{"formula": "Pb(SCN)Cl", "sg": "P-1, no. 2", "experimental value": "Pb(SCN)Cl (Pnma): volume 20.74 Å³/atom (293 K, diffraction)", "xc": "r2SCAN", "volume [Å³ per atom]": 23}
{"formula": "PbSnOF2", "sg": "C2/m, no. 12", "xc": "r2SCAN+rVV10", "density [g/cm³]": 6.76, "energy above competing phases [meV/atom]": 99, "cohesive energy [eV/atom]": 4.28}
{"formula": "ordered Ba0.5Ca0.5S", "sg": "R-3m, no. 166", "xc": "r2SCAN", "density [g/cm³]": 3.60, "energy above competing phases [meV/atom]": 52, "cohesive energy [eV/atom]": 4.90}
{"formula": "LaAuBi", "sg": "P63/mmc, no. 194", "xc": "r2SCAN+rVV10", "formation energy [eV per atom]": -1.0}
{"formula": "NO2Br", "sg": "Pmmn, no. 59", "xc": "r2SCAN+D4", "density [g/cm³]": 2.60, "energy above competing phases [meV/atom]": 79}
{"formula": "Ra2BaI3F3", "sg": "P4/nmm, no. 129", "xc": "HSE06", "theoretical least direct gap [eV]": 5.19}
{"formula": "Pb3Bi2Se6", "sg": "R-3m, no. 166", "xc": "r2SCAN+rVV10", "static dielectric constant": 85}
{"formula": "LiCu2VO4", "sg": "I-4, no. 82", "xc": "r2SCAN", "magnetic moment [μB per atom]": 0.0}
{"formula": "RaZrO3", "sg": "Pm-3m, no. 221", "xc": "PBEsol", "rise of pressure for each kelvin at fixed volume and 300 K by PBEsol [MPa/K]": 3.36, "absolute value of the change of pressure for each kelvin at fixed volume and 300 K by PBEsol [MPa/K]": 3.36}
{"formula": "NaTaO3", "sg": "R3m", "experimental value": "NaTaO3 (Pnma): volume 11.74 Å³/atom (diffraction)", "xc": "r2SCAN+rVV10", "volume [Å³ per atom]": 12}
{"formula": "Li2CeI2Cl4", "sg": "C2/m", "xc": "HSE06", "theoretical band gap [eV]": 1.9}
{"formula": "copper(II) selenide", "sg": "F-43m, no. 216", "xc": "PBE", "magnetic moment [μB per atom]": 0.0}
{"formula": "BaAg2GeSi", "sg": "I4mm, no. 107", "xc": "r2SCAN", "resistivity at 300 K of a square wire 8 nm wide in r2SCAN [μΩ cm]": 24.9}
{"formula": "ordered K0.5Na0.5N3", "sg": "P4/mcc, no. 124", "xc": "PBEsol", "static dielectric constant": 8}
{"formula": "RaSeO3", "sg": "Pm-3m", "xc": "r2SCAN+rVV10", "density [g/cm³]": 8.30, "energy above competing phases [meV/atom]": 445, "cohesive energy [eV/atom]": 4.21, "states at Fermi level [per eV per atom]": 0.03}
{"formula": "LuPdAs", "sg": "Pnma, no. 62", "xc": "a learned potential, quasi-harmonic to first order, on a structure that the potential relaxed and DFT didn't", "mean linear thermal expansion at 300 K by a learned potential [10⁻⁶/K]": 13.0, "mean linear thermal expansion from 300 to 1000 K by a learned potential [10⁻⁶/K]": 13.3, "mean Grüneisen parameter at 300 K by a learned potential": 2.20, "thermal pressure coefficient at 300 K by a learned potential [MPa/K]": 4.86, "thermal expansion along a at 300 K by a learned potential [10⁻⁶/K]": 16.2, "thermal expansion along b at 300 K by a learned potential [10⁻⁶/K]": 11.4}
{"formula": "Li2Si", "sg": "R-3m, no. 166", "xc": "r2SCAN", "phonon-limited resistivity at 300 K along the best direction in r2SCAN [μΩ cm]": 13.49}
{"formula": "TaHS2", "sg": "P63/mmc, no. 194", "case": "temperature: 300, bands: hse06, carriers: holes, doping: 19", "xc": "r2SCAN's bands fitted to HSE06's (with spin-orbit coupling)", "band gap of the bands used, in HSE06 with spin-orbit coupling [eV]": 2.67}
{"formula": "In2SnI4", "sg": "Cmmm, no. 65", "xc": "an independent-particle absorption spectrum (r2SCAN+rVV10, shifted to HSE06's gap)", "birefringence at 589 nm": 0.047, "refractive index at 589 nm": 2.91, "theoretical height of the onset of absorption above the band gap [eV]": 0.52}
{"formula": "orthorhombic iron(II) disulfide", "experimental value": "formation enthalpy -169.4 kJ/mol (marcasite, 298 K)", "xc": "r2SCAN", "formation energy [eV per atom]": -0.5}
{"formula": "Na5As2H", "sg": "Cmc21, no. 36", "xc": "r2SCAN with independent particles and r2SCAN's gap, at long wavelengths", "long-wave birefringence by independent particles": 0.120, "long-wave refractive index by independent particles": 2.47}
{"formula": "Li2Cd2Sn", "sg": "P4/mbm, no. 127", "case": "wavelength: 300, thickness: 10", "xc": "PBEsol, from the optical spectrum", "plasma energy of the free electrons [eV]": 6.32}
{"formula": "copper(I) bromide-IV", "sg": "P4/nmm, no. 129", "experimental value": "CuBr (zincblende, F-43m): electron mass 0.2 m_e", "xc": "r2SCAN", "electron effective mass [electron masses]": 0.26}
{"formula": "Zn2VN3", "sg": "Cmc21, no. 36", "xc": "the Bethe-Salpeter equation (on r2SCAN's bands)", "binding energy of the lowest singlet exciton by the Bethe-Salpeter equation [eV]": 0.152, "height of the first bright exciton above the lowest singlet [meV]": 0.000, "separation of the lowest singlet from the first that isn't dark [meV]": 0.000}
{"formula": "zinc blende ZnSe", "sg": "F-43m, no. 216", "experimental value": "electron mass 0.13 m_e, hole mass 0.6 m_e (density-of-states)", "xc": "r2SCAN", "density-of-states mass of the electrons [mₑ]": 0.126, "electron mass in the lightest direction [mₑ]": 0.131, "electron mass in the heaviest direction [mₑ]": 0.131, "electrons' distance to the next band at their edge [eV]": 4.54, "density-of-states mass of the holes [mₑ]": 2.012, "hole mass in the lightest direction [mₑ]": 0.669}
{"formula": "magnesium chloride", "sg": "P-31m, no. 162", "case": "gap: HSE06, wavelength: 589, thickness: 500", "xc": "r2SCAN with independent particles and HSE06's gap, at 589 nm", "refractive index at 589 nm, if that lies below the direct gap": 1.77, "birefringence at 589 nm, if that lies below the direct gap": 0.007}
{"formula": "CsPaB2O6", "sg": "Pmn21, no. 31", "xc": "HSE06", "theoretical least direct gap [eV]": 5.39, "theoretical band gap with spin-orbit coupling [eV]": 4.85}
{"formula": "Mg2AuAl3", "sg": "P63/mmc", "case": "wavelength: 300, thickness: 10", "xc": "PBEsol", "yellowness b*": 0.00, "chroma C*": 1, "share of sunlight that a flat surface absorbs [%]": 24, "transmittance of daylight through a film 10 nm thick [%]": 13, "width of the hyperbolic range of photon energy [eV]": 0.00, "contrast of the reflectance between polarisations at 300 nm [points]": 1}
{"formula": "gallium selenide", "sg": "P-3m1, no. 164", "experimental value": "GaSe (hexagonal, P63/mmc): electron mass 1.6 m_e (along c)", "xc": "r2SCAN", "electron effective mass [electron masses]": 0.15}
{"formula": "HgZnAsO4", "sg": "P-1", "case": "start: r²SCAN", "xc": "G0W0@r2SCAN", "least direct gap by G0W0 from r2SCAN [eV]": 4.68, "excess of the least direct gap over the band gap by G0W0 from r2SCAN [eV]": 0.26}
{"formula": "LiBaBiTe", "sg": "I4/mmm, no. 139", "xc": "r2SCAN+rVV10, from the optical spectrum", "plasma energy of the free electrons [eV]": 3.46}
{"formula": "SrPtH4", "sg": "Immm", "xc": "PBEsol", "volume [Å³ per atom]": 12}